Formula; Symmetry; System; Theory; Remark; Result; expt.
SnZnAg2S3Se; P1; -; AM05; -; mean atomic volume 23 Å^3/atom; -
zinc blende BeTe; -; -; r2SCAN; -; "length of lattice vector a 5.663 Å; mass density 4.997 g/cm3; mean nearest-neighbour distance 2.452 Å; average distance from Te to its 4 nearest neighbors 2.452 Å"; a = 5.63 Å (zincblende), density = 5.09 g/cm³ (zincblende, calculated (X-ray) density)
Zr4Se3S5; Cm; -; LDA; doubtful: it includes the strain energy of another functional's geometry; ΔHf -1.6 eV per atom; -
Ba2BiTaO6; C2/m; -2% uniaxial strain along [001]; PBEsol; -; mean atomic volume 15 Å^3/atom; -
IrTaSi2; Pmc21; -; PBEsol; -; bulk modulus B 211 GPa; -
PtMn3B2; Fmm2; -; HSE06; -; magnetic moment 1.9 μB per atom; -
NbAlBa2O6; Fm-3m; -; MACE-MPA-0 (machine-learned potential); -; "modulus of rigidity (Hill average) 93.31 GPa; E_VRH 234.1 GPa; elastic tensor component C11 243.0 GPa; elastic tensor component C12 116.5 GPa; elastic tensor component C44 121.1 GPa; isotropic Poisson ratio (VRH) 0.254"; -
AlYLa2O6; R-3; -; PBEsol; -; ΔHf -3.4 eV per atom; -
ilmenite-type MgGeO3; -; uniaxial strain ∥ [0001]: +1%, transverse dimensions constant; mBJ; -; calculated band gap 5.9 eV; unstrained MgGeO3 (Pbca): optical gap = 5.68 eV (polycrystal, 295 K, diffuse reflectance)
Sc2InAlN4; P2/m; -; N12; -; mean atomic volume 11 Å^3/atom; -
InGaAs2; Cm; -0.75% biaxial strain in the (001) plane; r²SCAN+rVV10; -; calculated minimum direct energy gap 0.391 eV; unstrained Ga0.5In0.5As (alloy, F-43m): band gap = 0.75 eV
InScN2; R-3m; -; HSE06; -; calculated minimum direct energy gap 3.641 eV; -
MgZr6Al; P4/mmm; -; HSE06; -; lowest optical phonon frequency at Γ (imaginary shown as negative) 117.8 cm⁻¹; -
V4C2AsP3; Pm; -; r²SCAN+D3(BJ); -; "DOS near EF (about ±0.4 eV) 0.412 states/eV per atom; maximum zone-centre phonon frequency ω_max of the modelled cell 669.1 cm⁻¹"; -
CoSrO6I; P312; same cell size and shape as SrRhO6I; PBEsol+U; without LO-TO splitting; highest-frequency Γ mode without LO–TO splitting 658 cm⁻¹; -
ZnZr2Cd2; I4/mmm; same cell size and shape as Mg2Zr2Zn; PBEsol; -; ρ0 × λ (∥ c) 46.16 10⁻¹⁶ Ω m²; -
Al2In3As5; R3m; +1.5% [0001] uniaxial strain; r2SCAN; -; mean transverse strain ε_trans -0.319 %; -
Ir10ReMn; C2/m; -; r2SCAN; -; magnetic moment 0.2 μB per atom; -
CsPbBr3; I4/mcm; -0.8% biaxial strain in the (110) plane; SCAN+rVV10; -; calculated band gap 2.1 eV; -
InAlPSb; P2221; -; PBEsol; -; mean atomic volume 27 Å^3/atom; -
ZnHgMg2Te4; Pmm2; +1.6% biaxial strain parallel to (100), zero out-of-plane strain; r2SCAN; doubtful; "mean electronic dielectric constant ε∞ 7.115; n∞ (orientational average) 2.667"; -
HgIn2Te2; P21/m; -; HSE06; -; DOS near EF (about ±0.2 eV) 0.311 states/eV per atom; -
Cd2Zn6S5Se3; P3m1; -; PBEsol; -; θD^el 274.5 K; -
CdCN2; I-42d; -; PBEsol; -; "elastic tensor component C33 150.9 GPa; elastic tensor component C44 13.62 GPa; isotropic Poisson ratio (VRH) 0.392; polycrystalline P-wave velocity 4.196 km s⁻¹; shear sound speed (polycrystalline) 1.766 km s⁻¹; θD^el 233.0 K"; -
Al3Ir3Zr2HfMg3; Imm2; -; r2SCAN; doubtful; mh* (harmonic average over directions) 0.608 mₑ; -
GaAlNP; P1; +0.75% [100] uniaxial strain; r2SCAN; -; "E_strained − E_unstrained 0.384 meV/atom; applied uniaxial stress (σ > 0 for tension) 1.187 GPa"; -
BeS; P63/mmc; -; HSE03; -; calculated band gap 2.0 eV; BeS (F-43m): band gap = 5.5 eV
Mn2PrSi2; I4/mmm; -; HSE06; -; "DOS near EF (about ±0.4 eV) 0.428 states/eV per atom; spin polarisation of the electronic states near the Fermi level -23.86 %; largest on-site spin moment 3.423 μB"; -
SnCSi6; Cm; -; GFN1-xTB (tight binding); -; "modulus of rigidity (Hill average) 38.63 GPa; E_VRH 98.99 GPa; maximum zone-centre phonon frequency ω_max of the modelled cell 622.3 cm⁻¹; isotropic Poisson ratio (VRH) 0.281; hardness (Vickers, empirical estimate) 5.833 GPa; polycrystalline P-wave velocity 6.353 km s⁻¹"; -
Hg2PI2; P-1; -; HSE06+D3(BJ); -; calculated band gap 2.1 eV; -
TiZrHf2Se8; P3m1; -; r²SCAN+D3(BJ); -; mean atomic volume 24 Å^3/atom; -
BaSb2O6; C2/m; -; PBEsol; -; θD^el 354.4 K; -